First-principles data

## cubic hafnium(IV) nitride
revTPSS results
effective isotropic shear modulus μ: 155 GPa
polycrystalline Young's modulus E: 388 GPa
isotropic Poisson's ratio: 0.250
second-order elastic constant C11: 473 GPa
second-order elastic constant C12: 152 GPa
second-order elastic constant C13: 152 GPa

## cubic potassium niobate
vdW-DF3-opt2 results
effective isotropic shear modulus μ: 119 GPa
polycrystalline Young's modulus E: 295 GPa
isotropic Poisson's ratio: 0.237
second-order elastic constant C11: 409 GPa
second-order elastic constant C12: 75.0 GPa
second-order elastic constant C13: 75.0 GPa
experiment: C11 = 255 GPa (cubic, high-temperature cubic phase), C12 = 80 GPa (cubic, high-temperature cubic phase)

## rocksalt yttrium monosulfide
rev-vdW-DF2 results
effective isotropic shear modulus μ: 45.8 GPa
polycrystalline Young's modulus E: 119 GPa
isotropic Poisson's ratio: 0.301
second-order elastic constant C11: 250 GPa
second-order elastic constant C12: 25.1 GPa
second-order elastic constant C13: 25.1 GPa
experiment: shear modulus = 48.88 GPa (single crystal, isotropic average of ultrasonic single-crystal elastic constants), Young's modulus = 125.5 GPa (single crystal, isotropic average of ultrasonic single-crystal elastic constants), Poisson's ratio = 0.284 (single crystal, isotropic average of ultrasonic single-crystal elastic constants), C11 = 250 GPa, C12 = 20 GPa

## Ni₃Ce₇ (P6₃mc, hexagonal)
PBEsol results
remark: it relaxed far from the starting structure
effective isotropic shear modulus μ: 15.0 GPa
polycrystalline Young's modulus E: 41.4 GPa
isotropic Poisson's ratio: 0.385
second-order elastic constant C11: 74.0 GPa
second-order elastic constant C12: 48.9 GPa
second-order elastic constant C13: 50.8 GPa

## Cr2GeC MAX phase (P63/mmc)
BLYP results
effective isotropic shear modulus μ: 71.6 GPa
polycrystalline Young's modulus E: 186 GPa
isotropic Poisson's ratio: 0.297
second-order elastic constant C11: 240 GPa
second-order elastic constant C12: 118 GPa
second-order elastic constant C13: 96.8 GPa
experiment: shear modulus = 80 GPa (ultrasound), Young's modulus = 245 GPa, Poisson's ratio = 0.29 (211 MAX phase)

## cubic Laves phase Cr₂Nb
revPBE results
effective isotropic shear modulus μ: 63.6 GPa
polycrystalline Young's modulus E: 174 GPa
isotropic Poisson's ratio: 0.368
second-order elastic constant C11: 295 GPa
second-order elastic constant C12: 183 GPa
second-order elastic constant C13: 183 GPa
experiment: shear modulus = 79.6 GPa (experiment quoted from Chu et al. 1995), Young's modulus = 220 GPa (Laves, 298 K, approximate value), Poisson's ratio = 0.34 (experiment quoted from Chu et al. 1995)

## Pt (Fm-3m)
rev-vdW-DF2 results
effective isotropic shear modulus μ: 54.8 GPa
polycrystalline Young's modulus E: 154 GPa
isotropic Poisson's ratio: 0.403
second-order elastic constant C11: 323 GPa
second-order elastic constant C12: 234 GPa
second-order elastic constant C13: 234 GPa
experiment: shear modulus = 61 GPa (polycrystal, 291 K, pure, cast), Young's modulus = 169 GPa (polycrystal, 293 K, annealed at 700 C, dynamic), Poisson's ratio = 0.39, C11 = 346.7 GPa (single crystal, 300 K), C12 = 251 GPa (fcc)

## spinel-type potassium tetracyanozincate
RPBE results
effective isotropic shear modulus μ: 4.67 GPa
polycrystalline Young's modulus E: 12.6 GPa
isotropic Poisson's ratio: 0.350
second-order elastic constant C11: 21.3 GPa
second-order elastic constant C12: 10.4 GPa
second-order elastic constant C13: 10.4 GPa

## C-type lutetium oxide
PBEsol results
effective isotropic shear modulus μ: 72.0 GPa
polycrystalline Young's modulus E: 188 GPa
isotropic Poisson's ratio: 0.305
second-order elastic constant C11: 242 GPa
second-order elastic constant C12: 120 GPa
second-order elastic constant C13: 120 GPa
experiment: shear modulus = 69.31 GPa (Mn2O3 type, polycrystal, 293 K, 96% dense, resonance), Young's modulus = 200 GPa (ceramic), Poisson's ratio = 0.3 (ceramic)

## AlB2-type tantalum diboride (P6/mmm, hexagonal)
HSE06 results
effective isotropic shear modulus μ: 218 GPa
polycrystalline Young's modulus E: 535 GPa
isotropic Poisson's ratio: 0.226
second-order elastic constant C11: 646 GPa
second-order elastic constant C12: 147 GPa
second-order elastic constant C13: 216 GPa
experiment: shear modulus = 228 GPa (powder), Young's modulus = 550 GPa

## hcp terbium
r2SCAN results
effective isotropic shear modulus μ: 27.6 GPa
polycrystalline Young's modulus E: 67.5 GPa
isotropic Poisson's ratio: 0.221
second-order elastic constant C11: 80.6 GPa
second-order elastic constant C12: 27.0 GPa
second-order elastic constant C13: 16.1 GPa
experiment: shear modulus = 22.1 GPa (α, close-packed hexagonal, 300 K), Young's modulus = 57.1 GPa (alpha, hcp, 300 K), Poisson's ratio = 0.264, C11 = 69.2 GPa (single crystal), C12 = 25 GPa (hexagonal, single crystal, 298 K), C13 = 21.8 GPa (hexagonal, single crystal, 298 K)

## rock-salt RbI (Fm-3m)
r²SCAN+rVV10 results
effective isotropic shear modulus μ: 5.94 GPa
polycrystalline Young's modulus E: 15.4 GPa
isotropic Poisson's ratio: 0.297
second-order elastic constant C11: 33.2 GPa
second-order elastic constant C12: 2.4 GPa
second-order elastic constant C13: 2.4 GPa
experiment: shear modulus = 5.03 GPa, Young's modulus = 13 GPa (polycrystal, 298 K), Poisson's ratio = 0.304 (rock salt, 295 K, Hill average of measured single-crystal constants, ultrasonic pulse), C11 = 25.6 GPa (single crystal, 298 K, adiabatic), C12 = 3.776 GPa (NaCl type, single crystal, 298 K)